Within EAM (force field), FeCoPdNi (Pmmm) is found to have a V/N of 12.3 Å³ per atom.

Within r²SCAN, molybdenum (Mo) (Fm-3m) is found to have a V/N of 15.9 Å³ per atom. As measured, Mo (Im-3m) has a volume of 15.57 Å³/atom (diffraction).